Ba(BrO3)2·H2O (space group C2/c) | r²SCAN+rVV10 | enthalpy of formation: -0.9 eV atom⁻¹ [measured: formation enthalpy -0.911 eV/atom (298 K)]
(10-1) Na2ZrTe3 surface (space group C2/m) | HSE06, as a correction to r²SCAN+rVV10 | ionisation energy calculated with HSE06: 5.04 eV | depth of the HSE06 conduction band edge below the vacuum level at the most stable surface: 3.76 eV
Hf15PdC8N8 (space group P1) | r2SCAN meta-GGA | density: 12.76 g/cm³ | energy above the lowest-energy combination of other phases: 91 meV atom⁻¹ | crystal binding energy relative to isolated atoms: 7.63 eV atom⁻¹ | Fermi-level density of states: 0.16 per eV per atom
InAlO3 (space group P63/mmc), gap: HSE06, wavelength: 589, thickness: 500 | r²SCAN with independent particles and HSE06's gap, at long wavelengths | independent-particle refractive index in the long-wavelength limit: 1.85 | long-wavelength birefringence in the independent-particle approximation: 0.044
(11-20) Fe7Co2 surface (space group P-3m1) | r2SCAN meta-GGA | r2SCAN-calculated adsorption energy E_ads for COOH: -1.87 eV | r2SCAN-calculated adsorption energy E_ads for HCOO: -2.29 eV | r²SCAN relative adsorption energy ΔΔE_ads(COOH − HCOO): 0.417 eV
LiSc8In23 (space group P4/mmm) | r2SCAN meta-GGA | enthalpy of formation: -0.4 eV atom⁻¹
(110) Zn2Ta2O7 surface (space group C2/m) | r2SCAN meta-GGA (remark: perhaps lowered by a distortion) | γ_surf: 0.8 J m-2
AgZn2AlS4 (space group I-42m) | r2SCAN meta-GGA | enthalpy of formation: -0.9 eV atom⁻¹
ilmenite KSbO3 | r2SCAN meta-GGA | modulus of rigidity: 36.8 GPa | Young modulus: 95.3 GPa
Cu2SnTe3 (space group Imm2) | HSE06 hybrid DFT | calculated energy gap: 0.1 eV
CaB2C2 (space group I4/mcm) | r²SCAN+rVV10 | average volume per atom: 10 A^3/atom
(10-10) GdMgIn surface (space group P-62m) | r2SCAN meta-GGA | γ_surf: 1.2 J m-2
(110) Hf2OsRh surface (space group Fm-3m) | r2SCAN meta-GGA | γ_surf: 1.9 J m-2
CaBeO2 (space group P3121) | r2SCAN meta-GGA | enthalpy of formation: -3.1 eV atom⁻¹
NdCo2As2 (space group I4/mmm) | r2SCAN meta-GGA (remark: 4f moments left out; the magnetic order is undecided) | total magnetic moment per atom: 0.4 μB per atom
Ba2FeNbO6 (space group Fm-3m), neutral oxygen vacancy (VO) | r2SCAN meta-GGA | total magnetic moment change ΔM upon vacancy formation: 0.10 μB
C5H9ON (space group P21/c) | derived from HSE06, and from the study of self-trapping (r²SCAN+rVV10, with the carrier's self-interaction removed), with any spin-orbit correction | calculated energy gap, corrected for any spin-orbit coupling, minus the depth of the self-trapped hole (STH) state measured from the VBM: 2.49 eV
FeSi3 (space group P21/m) | r2SCAN meta-GGA | Wulff shape elongation: 1.02 | flatness of the Wulff polyhedron: 1.06 | surface area fraction of the dominant form on the equilibrium crystal shape: 24 % | ⟨γ⟩_Wulff: 1.59 J m-2 | formation energy of a 5 nm nanoparticle: 0.086 eV atom⁻¹ | degree of sphericity of the equilibrium crystal habit: 0.94
SrGa2Te4 (space group Cccm) | the study of doping limits (r²SCAN, against HSE06's band edges) | depth of the n-type pinning level below the bottom of the conduction band: -0.41 eV | lowest Fermi level attainable by p-type doping, referenced to the VBM: 0.13 eV
Pt2Cd (space group Fd-3m), (211) surface | r²SCAN+rVV10 | γ_surf: 1.5 J m-2
(111) Nb3Co3C surface (space group Fd-3m) | RPBE | RPBE ΔE_ads(*H): -0.81 eV
(010) ordered Hf0.0625Zr0.9375O2 surface (space group P1) | r2SCAN meta-GGA | γ_surf: 1.5 J m-2
Na2S2O7 (space group P-1) | r2SCAN meta-GGA | modulus of rigidity: 18 GPa | Young modulus: 45 GPa
Cu2HgGeTe2Se2 (space group C2) | derived from HSE06, and from the study of doping limits (r²SCAN+rVV10, against HSE06's band edges) | doping-limit window width: 0.52 eV
D022 TiAl3 (space group I4/mmm) | r2SCAN meta-GGA | transport spin polarization (negative if minority spins dominate): 0.00 % | lowest Drude plasma frequency in any crystal direction: 4.14 eV | free-carrier plasma frequency along the direction where it is highest: 4.54 eV | resistivity–MFP product: 14.4 10⁻¹⁶ Ω m² | ρλ along the best axis: 14.1 10⁻¹⁶ Ω m² | worst-axis ρλ product: 14.9 10⁻¹⁶ Ω m²
MnFeGa2 (space group I4/mmm) | r2SCAN meta-GGA | modulus of rigidity: 55 GPa | Young modulus: 143 GPa
Na16Pt7TiH16F64 (space group C2/m) | HSE06 hybrid DFT | calculated band gap with SOC: 4.59 eV
Sc15W16SbN48 (space group R3) | r²SCANh | enthalpy of formation: -1.0 eV atom⁻¹
MgVSi2O6 (space group C2/c) | r2SCAN meta-GGA | modulus of rigidity: 81 GPa | Young modulus: 200 GPa
Pt3Ga (space group P4/mbm) | r2SCAN meta-GGA | enthalpy of formation: -0.5 eV atom⁻¹ [measured: Pt3Ga (Pm-3m): formation enthalpy -165 kJ/mol (powder, direct synthesis calorimetry at 1373 K)]
half-Heusler LiInGe (space group F-43m), (331) surface | r²SCAN+rVV10 | γ_surf: 0.8 J m-2
Ti3Se3S (space group P63/m) | r2SCAN meta-GGA | density: 4.73 g/cm³ | energy above the lowest-energy combination of other phases: -27 meV atom⁻¹ | crystal binding energy relative to isolated atoms: 4.97 eV atom⁻¹ | Fermi-level density of states: 0.28 per eV per atom